{"compound": "ordered Sn0.2Ge0.4Si0.4", "space_group": "C2/m, no. 12", "system": "(001) face, slab thickness 11.0 Å, H-passivated", "method": "N12", "E_vac − E_VBM [eV]": 4.29}
{"compound": "ordered Mg0.25Zn0.75S0.25Se0.75", "space_group": "Cm, no. 8", "system": "(010) face, 4.0 Å thick layer", "method": "r2SCAN+D4", "E_vac − E_VBM [eV]": 6.41}
{"compound": "AgScTe2", "space_group": "P-3m1, no. 164", "system": "(11-20) face, 10.4 Å thick layer", "method": "DFT (PBEsol)", "E_vac − E_VBM [eV]": 5.06}
{"compound": "Cl4Cs2I2Te", "space_group": "I4/mmm, no. 139", "system": "(101) face, 18.8 Å thick layer", "method": "HISS+SOC", "E_vac − E_VBM [eV]": 6.29}
{"compound": "tolovkite (IrSbS)", "space_group": "P213", "system": "(001) surface, 15.1 Å film", "method": "HISS", "E_vac − E_VBM [eV]": 5.60}
{"compound": "SSiTe", "space_group": "P21/c, no. 14", "system": "2D sheet, 2-layer-thick film", "method": "vdW-DF-cx", "E_vac − E_VBM [eV]": 5.42}
{"compound": "Al2FeLiO6", "space_group": "C2/m, no. 12", "system": "(010) face, 16.8 Å thick layer", "method": "DFT (PBEsol)", "remark": "not the ground state", "E_vac − E_VBM [eV]": 6.22}
{"compound": "ordered Hg0.4Zn0.6S0.8Se0.2", "space_group": "I-4m2, no. 119", "system": "(100) face, 7.9 Å thick layer", "method": "r2SCAN meta-GGA", "E_vac − E_VBM [eV]": 5.85}
{"compound": "ordered Hg0.6Zn0.4Se0.4Te0.6", "space_group": "Cm, no. 8", "system": "(010) face, 8.7 Å thick layer", "method": "DFT (PBEsol)", "E_vac − E_VBM [eV]": 5.11}
{"compound": "Au3O6Tl", "space_group": "C2/m, no. 12", "system": "2D sheet, layer number N = 1", "method": "r2SCAN+rVV10", "E_vac − E_VBM [eV]": 6.83}
{"compound": "F6MgMn2", "space_group": "R-3, no. 148", "system": "(0001) face, 15.2 Å thick layer", "method": "HSE12", "remark": "doubtful: the cell's symmetry or starting geometry may have kept it from a lower structure", "E_vac − E_VBM [eV]": 8.88}
{"compound": "Br6CdV2", "system": "neutral Br vacancy defect (Va_Br) (next to 1 Cd and 2 V) in a sheet, cell size N_atoms = 27", "method": "r2SCAN meta-GGA", "remark": "not the ground state; doubtful", "E_vac − E_VBM [eV]": 5.72}
{"compound": "NaLiZnTe2", "space_group": "P3m1", "system": "(11-20) surface, 11.0 Å film", "method": "optB88-vdW", "E_vac − E_VBM [eV]": 5.10}
{"compound": "silver(I) sulfite", "space_group": "P21/c, no. 14", "system": "(001) face, 9.4 Å thick layer", "method": "mTASK", "E_vac − E_VBM [eV]": 5.57}
{"compound": "CaSnO3", "space_group": "R-3", "system": "(10-11) surface, 13.6 Å film", "method": "HSE06 hybrid DFT", "E_vac − E_VBM [eV]": 6.05, "measured": "CaSnO3 (Pnma): ionisation energy = 8.207 eV (film, 17 nm, in situ UPS)"}
{"compound": "lithium zinc orthophosphate", "space_group": "I-4, no. 82", "system": "(100) face, 4.7 Å thick layer", "method": "HSE06 hybrid DFT", "E_vac − E_VBM [eV]": 8.80}
{"compound": "CuHg2InSe4", "space_group": "Cm", "system": "(010) surface, 10.5 Å film", "method": "DFT (PBEsol)", "E_vac − E_VBM [eV]": 4.95}
{"compound": "PtSe8Sn2Zr", "space_group": "C2, no. 5", "system": "2D sheet, 2-layer-thick film", "method": "DFT-LDA", "E_vac − E_VBM [eV]": 6.06}
{"compound": "germanous oxide", "space_group": "Imm2, no. 44", "system": "2D sheet, layer number N = 1", "method": "rVV10", "E_vac − E_VBM [eV]": 5.87}
{"compound": "H2SSeY2", "space_group": "P-3m1, no. 164", "system": "(11-20) face, 5.6 Å thick layer", "method": "HISS", "E_vac − E_VBM [eV]": 5.69}
{"compound": "Hf2S10Sn2Zr", "space_group": "Cm, no. 8", "system": "2D sheet, layer number N = 1", "method": "HSE06+D3(BJ)", "E_vac − E_VBM [eV]": 7.27}
{"compound": "AsCoSc2", "space_group": "Amm2, no. 38", "system": "(110) face, 7.8 Å thick layer", "method": "r2SCAN+rVV10", "E_vac − E_VBM [eV]": 3.87}
{"compound": "I6Mg2V", "space_group": "C2/m, no. 12", "system": "2D sheet, layer number N = 1", "method": "HSE06+D3(BJ)", "E_vac − E_VBM [eV]": 6.45}
{"compound": "ordered InAs0.5Sb0.5", "space_group": "I-42d, no. 122", "system": "(110) face, 11.2 Å thick layer", "method": "MS-B86bl", "E_vac − E_VBM [eV]": 4.63}
{"compound": "Ga2AlP3", "space_group": "Cc", "system": "(010) surface, 17.3 Å film", "method": "r2SCAN meta-GGA", "E_vac − E_VBM [eV]": 5.65}
{"compound": "AlAs2Ga2N", "space_group": "Cm, no. 8", "system": "(010) face, 3.7 Å thick layer", "method": "mBEEF", "E_vac − E_VBM [eV]": 5.95}
{"compound": "AsAuHLa", "space_group": "P3m1, no. 156", "system": "(11-20) face, 13.0 Å thick layer", "method": "r2SCAN meta-GGA", "E_vac − E_VBM [eV]": 4.08}
{"compound": "Cs2H4Ni", "space_group": "I4/mmm, no. 139", "system": "(100) face, 6.1 Å thick layer", "method": "r2SCAN meta-GGA", "E_vac − E_VBM [eV]": 2.80}
{"compound": "ordered Sn0.75Ge0.25Se", "space_group": "P2/c, no. 13", "system": "(110) face, 10.5 Å thick layer", "method": "HSE06 hybrid DFT", "E_vac − E_VBM [eV]": 4.35}
{"compound": "Cr2O6Re", "space_group": "P42/mnm, no. 136", "system": "(101) face, 8.0 Å thick layer", "method": "HSE06 hybrid DFT", "E_vac − E_VBM [eV]": 5.37}
{"compound": "SSeSn", "space_group": "P63mc, no. 186", "system": "2D sheet, 4-layer-thick film", "method": "PBE0@PBE", "remark": "doubtful", "E_vac − E_VBM [eV]": 7.26}
{"compound": "ordered MgBr0.5I1.5", "space_group": "Pm, no. 6", "system": "2D sheet, 3-layer-thick film", "method": "TASK", "E_vac − E_VBM [eV]": 6.80}